First-principles data

Experiment gives LiAlO2 (P41212) a thermal conductivity of 13.5 W/(m K) (300 K, experimental value quoted from Ortiz et al.). Within Boltzmann equation in PET-MAD, on a structure that the potential relaxed and DFT didn't, layered α-lithium aluminate (temperature: 300, grain: 20) is found to have a mean lattice thermal conductivity at 300 K by the Boltzmann equation in a learned potential of 23.48 W/(m K), a lattice thermal conductivity in its best direction at 300 K by the Boltzmann equation in a learned potential of 29.97 W/(m K), a lattice thermal conductivity in its worst direction at 300 K by the Boltzmann equation in a learned potential of 10.49 W/(m K), a ratio of the best direction's lattice thermal conductivity to the worst's at 300 K by the Boltzmann equation in a learned potential of 2.86, a mean lattice thermal conductivity with one isotope of each element at 300 K by the Boltzmann equation in a learned potential of 24.47 W/(m K) and a mean width of the phonons, as a share of their frequency, at 300 K by the Boltzmann equation in a learned potential of 1.45 %.
Within Boltzmann equation in PET-MAD, on a structure that the potential relaxed and DFT didn't, IrRhMgS4 (Imma) (temperature: 300) is found to have a mean lattice thermal conductivity at 300 K by the Boltzmann equation in a learned potential of 19.26 W/(m K), a lattice thermal conductivity in its best direction at 300 K by the Boltzmann equation in a learned potential of 20.60 W/(m K), a lattice thermal conductivity in its worst direction at 300 K by the Boltzmann equation in a learned potential of 18.44 W/(m K), a ratio of the best direction's lattice thermal conductivity to the worst's at 300 K by the Boltzmann equation in a learned potential of 1.12, a mean lattice thermal conductivity with one isotope of each element at 300 K by the Boltzmann equation in a learned potential of 19.44 W/(m K) and a mean width of the phonons, as a share of their frequency, at 300 K by the Boltzmann equation in a learned potential of 0.46 %.
Within Boltzmann equation in PET-MAD, on a structure that the potential relaxed and DFT didn't, Ga2SiO5 (P21/m) (temperature: 300) is found to have a mean lattice thermal conductivity at 300 K by the Boltzmann equation in a learned potential of 11.68 W/(m K), a lattice thermal conductivity in its best direction at 300 K by the Boltzmann equation in a learned potential of 16.67 W/(m K), a lattice thermal conductivity in its worst direction at 300 K by the Boltzmann equation in a learned potential of 8.55 W/(m K), a ratio of the best direction's lattice thermal conductivity to the worst's at 300 K by the Boltzmann equation in a learned potential of 1.95, a mean lattice thermal conductivity with one isotope of each element at 300 K by the Boltzmann equation in a learned potential of 11.75 W/(m K) and a mean width of the phonons, as a share of their frequency, at 300 K by the Boltzmann equation in a learned potential of 1.52 %.
Within Boltzmann equation in PET-MAD, on a structure that the potential relaxed and DFT didn't, BeCuSi3As5 (P1) (temperature: 300) is found to have a mean lattice thermal conductivity at 300 K by the Boltzmann equation in a learned potential of 23.50 W/(m K), a lattice thermal conductivity in its best direction at 300 K by the Boltzmann equation in a learned potential of 24.57 W/(m K), a lattice thermal conductivity in its worst direction at 300 K by the Boltzmann equation in a learned potential of 22.82 W/(m K), a ratio of the best direction's lattice thermal conductivity to the worst's at 300 K by the Boltzmann equation in a learned potential of 1.08, a mean lattice thermal conductivity with one isotope of each element at 300 K by the Boltzmann equation in a learned potential of 23.68 W/(m K) and a mean width of the phonons, as a share of their frequency, at 300 K by the Boltzmann equation in a learned potential of 0.57 %.
Within Boltzmann equation in PET-MAD, on a structure that the potential relaxed and DFT didn't, VNa3OS3 (Cmc21) (temperature: 300) is found to have a mean lattice thermal conductivity at 300 K by the Boltzmann equation in a learned potential of 1.12 W/(m K), a lattice thermal conductivity in its best direction at 300 K by the Boltzmann equation in a learned potential of 1.41 W/(m K), a lattice thermal conductivity in its worst direction at 300 K by the Boltzmann equation in a learned potential of 0.89 W/(m K), a ratio of the best direction's lattice thermal conductivity to the worst's at 300 K by the Boltzmann equation in a learned potential of 1.57, a mean lattice thermal conductivity with one isotope of each element at 300 K by the Boltzmann equation in a learned potential of 1.15 W/(m K) and a mean width of the phonons, as a share of their frequency, at 300 K by the Boltzmann equation in a learned potential of 6.96 %.
Within Boltzmann equation in PET-MAD, on a structure that the potential relaxed and DFT didn't, RuSbTe (P21/c) (temperature: 300) is found to have a mean lattice thermal conductivity at 300 K by the Boltzmann equation in a learned potential of 18.38 W/(m K), a lattice thermal conductivity in its best direction at 300 K by the Boltzmann equation in a learned potential of 19.21 W/(m K), a lattice thermal conductivity in its worst direction at 300 K by the Boltzmann equation in a learned potential of 17.21 W/(m K), a ratio of the best direction's lattice thermal conductivity to the worst's at 300 K by the Boltzmann equation in a learned potential of 1.12, a mean lattice thermal conductivity with one isotope of each element at 300 K by the Boltzmann equation in a learned potential of 19.35 W/(m K) and a mean width of the phonons, as a share of their frequency, at 300 K by the Boltzmann equation in a learned potential of 0.27 %.
Within Boltzmann equation in PET-MAD, on a structure that the potential relaxed and DFT didn't, CaBa2Sb2 (P21/c) (temperature: 300) is found to have a mean lattice thermal conductivity at 300 K by the Boltzmann equation in a learned potential of 0.67 W/(m K), a lattice thermal conductivity in its best direction at 300 K by the Boltzmann equation in a learned potential of 0.75 W/(m K), a lattice thermal conductivity in its worst direction at 300 K by the Boltzmann equation in a learned potential of 0.58 W/(m K), a ratio of the best direction's lattice thermal conductivity to the worst's at 300 K by the Boltzmann equation in a learned potential of 1.28, a mean lattice thermal conductivity with one isotope of each element at 300 K by the Boltzmann equation in a learned potential of 0.67 W/(m K) and a mean width of the phonons, as a share of their frequency, at 300 K by the Boltzmann equation in a learned potential of 2.12 %.
Within Boltzmann equation in PET-MAD, on a structure that the potential relaxed and DFT didn't, Pd3GeO8 (R-3m) (temperature: 300) is found to have a mean lattice thermal conductivity at 300 K by the Boltzmann equation in a learned potential of 45.28 W/(m K), a lattice thermal conductivity in its best direction at 300 K by the Boltzmann equation in a learned potential of 52.46 W/(m K), a lattice thermal conductivity in its worst direction at 300 K by the Boltzmann equation in a learned potential of 41.69 W/(m K), a ratio of the best direction's lattice thermal conductivity to the worst's at 300 K by the Boltzmann equation in a learned potential of 1.26, a mean lattice thermal conductivity with one isotope of each element at 300 K by the Boltzmann equation in a learned potential of 48.49 W/(m K) and a mean width of the phonons, as a share of their frequency, at 300 K by the Boltzmann equation in a learned potential of 0.40 %.
Within Boltzmann equation in PET-MAD, on a structure that the potential relaxed and DFT didn't, Y2Pt2O5 (P42/m) (temperature: 300, grain: 50) is found to have a mean lattice thermal conductivity at 300 K by the Boltzmann equation in a learned potential of 5.93 W/(m K), a lattice thermal conductivity in its best direction at 300 K by the Boltzmann equation in a learned potential of 7.56 W/(m K), a lattice thermal conductivity in its worst direction at 300 K by the Boltzmann equation in a learned potential of 5.11 W/(m K), a ratio of the best direction's lattice thermal conductivity to the worst's at 300 K by the Boltzmann equation in a learned potential of 1.48, a mean lattice thermal conductivity with one isotope of each element at 300 K by the Boltzmann equation in a learned potential of 5.94 W/(m K) and a mean width of the phonons, as a share of their frequency, at 300 K by the Boltzmann equation in a learned potential of 1.82 %.
Be4ZnTe5 (R3m) (temperature: 300) was studied in Boltzmann equation in PET-MAD, on a structure that the potential relaxed and DFT didn't, where its mean lattice thermal conductivity at 300 K by the Boltzmann equation in a learned potential equals 28.56 W/(m K), its lattice thermal conductivity in its best direction at 300 K by the Boltzmann equation in a learned potential equals 33.62 W/(m K), its lattice thermal conductivity in its worst direction at 300 K by the Boltzmann equation in a learned potential equals 18.45 W/(m K), its ratio of the best direction's lattice thermal conductivity to the worst's at 300 K by the Boltzmann equation in a learned potential equals 1.82, its mean lattice thermal conductivity with one isotope of each element at 300 K by the Boltzmann equation in a learned potential equals 34.35 W/(m K) and its mean width of the phonons, as a share of their frequency, at 300 K by the Boltzmann equation in a learned potential equals 0.50 %.
Within Boltzmann equation in PET-MAD, on a structure that the potential relaxed and DFT didn't, Mg4B6O13 (I-43m) (temperature: 300) is found to have a mean lattice thermal conductivity at 300 K by the Boltzmann equation in a learned potential of 23.74 W/(m K), a lattice thermal conductivity in its best direction at 300 K by the Boltzmann equation in a learned potential of 23.74 W/(m K), a lattice thermal conductivity in its worst direction at 300 K by the Boltzmann equation in a learned potential of 23.74 W/(m K), a ratio of the best direction's lattice thermal conductivity to the worst's at 300 K by the Boltzmann equation in a learned potential of 1.00, a mean lattice thermal conductivity with one isotope of each element at 300 K by the Boltzmann equation in a learned potential of 24.18 W/(m K) and a mean width of the phonons, as a share of their frequency, at 300 K by the Boltzmann equation in a learned potential of 0.81 %.
Within Boltzmann equation in PET-MAD, on a structure that the potential relaxed and DFT didn't, ZnMg2N2 (I4/mmm) (temperature: 300, grain: 20) is found to have a mean lattice thermal conductivity at 300 K by the Boltzmann equation in a learned potential of 40.60 W/(m K), a lattice thermal conductivity in its best direction at 300 K by the Boltzmann equation in a learned potential of 46.32 W/(m K), a lattice thermal conductivity in its worst direction at 300 K by the Boltzmann equation in a learned potential of 37.74 W/(m K), a ratio of the best direction's lattice thermal conductivity to the worst's at 300 K by the Boltzmann equation in a learned potential of 1.23, a mean lattice thermal conductivity with one isotope of each element at 300 K by the Boltzmann equation in a learned potential of 46.83 W/(m K) and a mean width of the phonons, as a share of their frequency, at 300 K by the Boltzmann equation in a learned potential of 0.78 %.
Within Boltzmann equation in PET-MAD, on a structure that the potential relaxed and DFT didn't, tungsten dioxide (P212121) (temperature: 300, grain: 50) is found to have a mean lattice thermal conductivity at 300 K by the Boltzmann equation in a learned potential of 18.04 W/(m K), a lattice thermal conductivity in its best direction at 300 K by the Boltzmann equation in a learned potential of 19.18 W/(m K), a lattice thermal conductivity in its worst direction at 300 K by the Boltzmann equation in a learned potential of 16.30 W/(m K), a ratio of the best direction's lattice thermal conductivity to the worst's at 300 K by the Boltzmann equation in a learned potential of 1.18, a mean lattice thermal conductivity with one isotope of each element at 300 K by the Boltzmann equation in a learned potential of 18.17 W/(m K) and a mean width of the phonons, as a share of their frequency, at 300 K by the Boltzmann equation in a learned potential of 0.55 %.
Cu2LaO4 (Cmmm) (temperature: 300) was studied in Boltzmann equation in PET-MAD, on a structure that the potential relaxed and DFT didn't, where its mean lattice thermal conductivity at 300 K by the Boltzmann equation in a learned potential equals 9.61 W/(m K), its lattice thermal conductivity in its best direction at 300 K by the Boltzmann equation in a learned potential equals 14.94 W/(m K), its lattice thermal conductivity in its worst direction at 300 K by the Boltzmann equation in a learned potential equals 6.55 W/(m K), its ratio of the best direction's lattice thermal conductivity to the worst's at 300 K by the Boltzmann equation in a learned potential equals 2.28, its mean lattice thermal conductivity with one isotope of each element at 300 K by the Boltzmann equation in a learned potential equals 9.65 W/(m K) and its mean width of the phonons, as a share of their frequency, at 300 K by the Boltzmann equation in a learned potential equals 1.71 %.
Within Boltzmann equation in PET-MAD, on a structure that the potential relaxed and DFT didn't, ordered MgSe0.5S0.5 (R-3m) (temperature: 300) is found to have a mean lattice thermal conductivity at 300 K by the Boltzmann equation in a learned potential of 5.15 W/(m K), a lattice thermal conductivity in its best direction at 300 K by the Boltzmann equation in a learned potential of 5.19 W/(m K), a lattice thermal conductivity in its worst direction at 300 K by the Boltzmann equation in a learned potential of 5.14 W/(m K), a ratio of the best direction's lattice thermal conductivity to the worst's at 300 K by the Boltzmann equation in a learned potential of 1.01, a mean lattice thermal conductivity with one isotope of each element at 300 K by the Boltzmann equation in a learned potential of 5.29 W/(m K) and a mean width of the phonons, as a share of their frequency, at 300 K by the Boltzmann equation in a learned potential of 2.33 %.
ScCuS2 (P3m1) (temperature: 300) was studied in Boltzmann equation in PET-MAD, on a structure that the potential relaxed and DFT didn't, where its mean lattice thermal conductivity at 300 K by the Boltzmann equation in a learned potential equals 4.41 W/(m K), its lattice thermal conductivity in its best direction at 300 K by the Boltzmann equation in a learned potential equals 4.77 W/(m K), its lattice thermal conductivity in its worst direction at 300 K by the Boltzmann equation in a learned potential equals 3.69 W/(m K), its ratio of the best direction's lattice thermal conductivity to the worst's at 300 K by the Boltzmann equation in a learned potential equals 1.29, its mean lattice thermal conductivity with one isotope of each element at 300 K by the Boltzmann equation in a learned potential equals 4.43 W/(m K) and its mean width of the phonons, as a share of their frequency, at 300 K by the Boltzmann equation in a learned potential equals 2.96 %.